With MS1, we obtain for Ir4MgZnHf2 (I4/mmm) a mean atomic volume of 15 Å³/atom.

With PET-MAD-S 1.6 (machine-learned potential), we obtain for monoclinic Ag$_{2}$SiSe$_{3}$ (Cc, no. 9) (P = 6 GPa) a mean atomic volume of 21 Å³/atom.

With r2SCAN meta-GGA, we obtain for tetragonal TiCo$_{4}$Ir$_{3}$ (I4/mmm, no. 139) (P = 9 GPa) (remark: doubtful) a mean atomic volume of 13 Å³/atom.

Calculations on monoclinic Cu$_{4}$Ag$_{2}$Al$_{9}$ (C2, no. 5) with EAM (force field) yield a mean atomic volume of 16 Å³/atom.

Calculations on trigonal ZrSe$_{2}$O$_{6}$ (P-3m1, no. 164) (+3% (0001) biaxial strain) with r2SCAN+D3(BJ) yield a mean atomic volume of 16 Å³/atom.

With DFT (PBEsol), we obtain for orthorhombic LuCu$_{2}$Si (Cmcm, no. 63) (+2% (100) biaxial strain) a mean atomic volume of 16 Å³/atom.

With DFT (PBEsol), we obtain for orthorhombic CdSiSbAs (I2$_{1}$2$_{1}$2$_{1}$, no. 24) a mean atomic volume of 27 Å³/atom.

With DFT (PBEsol), we obtain for tetragonal Mn$_{2}$CoPd (P4/mmm, no. 123) a mean atomic volume of 13 Å³/atom.

With r2SCAN meta-GGA, we obtain for Sn4SSeTe2 (Cmmm) (at 1 GPa) a mean atomic volume of 29 Å³/atom.

Calculations on orthorhombic TaVB$_{4}$ (Pmma, no. 51) with HSE06 hybrid DFT yield a mean atomic volume of 8 Å³/atom.

Calculations on La2PtNi (Pmc21) with DFT (PBEsol) yield a mean atomic volume of 23 Å³/atom.

Calculations on orthorhombic Fe$_{4}$PtNi (Cmmm, no. 65) (-1.6% (001) biaxial strain) with DFT (PBEsol) yield a mean atomic volume of 12 Å³/atom.

Calculations on tetragonal Ti$_{2}$Co$_{5}$NiAl$_{4}$ (I4/mmm, no. 139) with DFT (PBEsol) yield a mean atomic volume of 12 Å³/atom.

Calculations on ScMgAg2Au3 (C2) with HSE12s yield a mean atomic volume of 19 Å³/atom.

With vdW-DF3-opt2, we obtain for tetragonal Cu$_{2}$BiScSe$_{4}$ (I-42m, no. 121) a mean atomic volume of 26 Å³/atom.

Calculations on orthorhombic CuAlSnSe$_{4}$ (Imma, no. 74) with MACE-MPA-0 (machine-learned potential) yield a mean atomic volume of 23 Å³/atom.

With r2SCAN meta-GGA, we obtain for monoclinic La$_{4}$CuO$_{7}$ (C2/m, no. 12) (uniaxial strain ε = -0.8% along [100]) a mean atomic volume of 15 Å³/atom.

Calculations on tetragonal Fe$_{2}$B (I4/mcm, no. 140) with r2SCAN+rVV10 (remark: doubtful) yield a mean atomic volume of 9 Å³/atom. As measured, it has a volume of 9.24 Å³/atom (diffraction).

Calculations on tetragonal CdS (P4$_{2}$/mnm, no. 136) with HSE06 hybrid DFT yield a mean atomic volume of 27 Å³/atom. As measured, CdS (F-43m) has a volume of 24.81 Å³/atom (diffraction).

With r2SCAN meta-GGA, we obtain for orthorhombic TaGe (Cmmm, no. 65) a mean atomic volume of 19 Å³/atom.

With MACE-MPA-0 (machine-learned potential), we obtain for cubic P$_{2}$Ir$_{2}$O$_{7}$ (Fd-3m, no. 227) a mean atomic volume of 11 Å³/atom.

Calculations on tetragonal Cs$_{2}$NiF$_{4}$ (I4/mmm, no. 139) with MACE-MPA-0 (machine-learned potential) yield a mean atomic volume of 20 Å³/atom.

Calculations on rhombohedral Cd$_{5}$Zn$_{2}$Se$_{7}$ (R3m, no. 160) (+0.5% (0001) biaxial strain) with SevenNet-0 (machine-learned potential) yield a mean atomic volume of 28 Å³/atom.

Calculations on orthorhombic LaPtPd$_{2}$Ga$_{2}$ (Cmmm, no. 65) (-1.2% (010) biaxial strain) with r2SCAN meta-GGA yield a mean atomic volume of 18 Å³/atom.